DFT results

formula & symmetry & system & functional & remark & result & experimental value \\
\hline
Be$_3$N$_2$ & P6$_3$/mmc & (0001) biaxial strain, ε = +2.4% & TM & - & calculated lowest direct band-gap energy E$_{dir}$ 4.587 eV & Be3N2 (Ia-3): band gap = 3.8 eV (film, ellipsometry) \\
ordered Mg$_{0.25}$Cd$_{0.25}$Zn$_{0.5}$Te & P$\bar{4}$m2 & - & PBEsol & - & calculated lowest direct band-gap energy E$_{dir}$ 1.170 eV & - \\
galena (PbS) & Fm$\bar{3}$m & +1% uniaxial deformation along [110], cell otherwise fixed & HSE06 & - & calculated lowest direct band-gap energy E$_{dir}$ 0.896 eV; energy relative to the unstrained structure 0.796 meV/atom; σ$_{uniaxial}$ (tensile > 0) 0.959 GPa & unstrained PbS (rocksalt, Fm-3m): smallest direct gap = 0.41 eV (300 K, direct) \\
Na2CdS2 & P3m1 & - & BLYP & - & calculated lowest direct band-gap energy E$_{dir}$ 1.077 eV & - \\
InNaTe$_2$ & P$\bar{4}$m2 & - & r²SCAN & - & calculated lowest direct band-gap energy E$_{dir}$ 1.077 eV & - \\
ordered Ba$_{0.5}$Ca$_{0.5}$Se & R$\bar{3}$m & - & HSE06 & - & calculated lowest direct band-gap energy E$_{dir}$ 3.373 eV & - \\
Ga2Al3P4As & Imm2 & - & evGW0@r²SCAN & - & calculated lowest direct band-gap energy E$_{dir}$ 2.321 eV & - \\
ordered AlP$_{0.5}$As$_{0.5}$ & Pmc2$_1$ & +1.5% strain applied along the [100] axis & DSH & - & calculated lowest direct band-gap energy E$_{dir}$ 2.422 eV & - \\
NaBrF$_2$ & P6$_3$/mmc & - & CAM-B3LYP+SOC & - & calculated lowest direct band-gap energy E$_{dir}$ 6.120 eV & - \\
monoclinic Cu$_2$GeS$_3$ & Cc & (001) biaxial strain, ε = +1.5% & HSE06 & - & calculated lowest direct band-gap energy E$_{dir}$ 1.305 eV; energy relative to the unstrained structure 3.971 meV/atom; mean biaxial stress (tension positive) 2.221 GPa & unstrained Cu2GeS3 (Cc): band gap = 1.59 eV (exciton photoluminescence) \\
MgCdSe2 & P-4m2 & on the lattice of MgCdS2 & r²SCAN & - & calculated lowest direct band-gap energy E$_{dir}$ 2.345 eV & - \\
reidite (ZrSiO4) & I41/a & - & LDA & - & calculated lowest direct band-gap energy E$_{dir}$ 4.239 eV & - \\
WAg$_2$S$_4$ & I$\bar{4}$2m & at the lattice parameters of Ag$_2$WSe$_4$ & HSE06 & - & calculated lowest direct band-gap energy E$_{dir}$ 2.510 eV & - \\
Al7P3As2Sb2 & R3m & on the lattice of Ga7P3As2Sb2 & PBEsol & doubtful: the gap is so narrow that the bands may be crossed or inverted & calculated lowest direct band-gap energy E$_{dir}$ 0.548 eV & - \\
ordered Ga$_{0.5}$In$_{0.5}$N & Pmn2$_1$ & at the lattice parameters of ScInN$_2$ & TPSSh & - & calculated lowest direct band-gap energy E$_{dir}$ 0.449 eV & Ga0.5In0.5N (alloy, wurtzite, P63mc): band gap = 1.75 eV (film, 295 K, optical absorption) \\
ordered MgSn$_{0.5}$Si$_{0.5}$As$_2$ & I$\bar{4}$ & at the lattice parameters of Cd$_2$SnSiAs$_4$ & TASK & - & calculated lowest direct band-gap energy E$_{dir}$ 2.166 eV & - \\
layered NbLiO$_2$ & - & -1% strain applied along the [11$\bar{2}$0] axis & LDA & - & calculated lowest direct band-gap energy E$_{dir}$ 1.563 eV & - \\
ordered Ga$_{0.75}$Al$_{0.25}$N & I$\bar{4}$2m & (001) biaxial strain, ε = +2.4% & DD-RSH-CAM & - & calculated lowest direct band-gap energy E$_{dir}$ 3.770 eV & Ga0.75Al0.25N (alloy, P63mc): band gap = 3.95 eV (film, 106 nm, 300 K, spectroscopic ellipsometry) \\
BeCN$_2$ & I$\bar{4}$m2 & +2% strain applied along the [001] axis & r²SCAN+D3(BJ) & - & calculated lowest direct band-gap energy E$_{dir}$ 4.326 eV & - \\
In6PSb5 & C222 & at 2 GPa & r²SCANh & - & calculated lowest direct band-gap energy E$_{dir}$ 0.742 eV & - \\
Li2TlAsI6 & R-3 & - & GW (G₀W₀@PBE) & - & calculated lowest direct band-gap energy E$_{dir}$ 2.962 eV & - \\
BiSrLi & P6$_3$/mmc & - & LDA & - & calculated lowest direct band-gap energy E$_{dir}$ 0.751 eV & - \\
ordered In$_{0.25}$Ga$_{0.75}$Te$_{0.75}$S$_{0.25}$ & P3m1 & (0001) biaxial strain, ε = +2% & HSE06+D3 & - & calculated lowest direct band-gap energy E$_{dir}$ 0.966 eV; energy relative to the unstrained structure 6.311 meV/atom; mean biaxial stress (tension positive) 1.585 GPa & - \\
Sr$_6$GeO$_8$ & Fm$\bar{3}$m & - & DD-r²SCANH & - & calculated lowest direct band-gap energy E$_{dir}$ 4.355 eV & - \\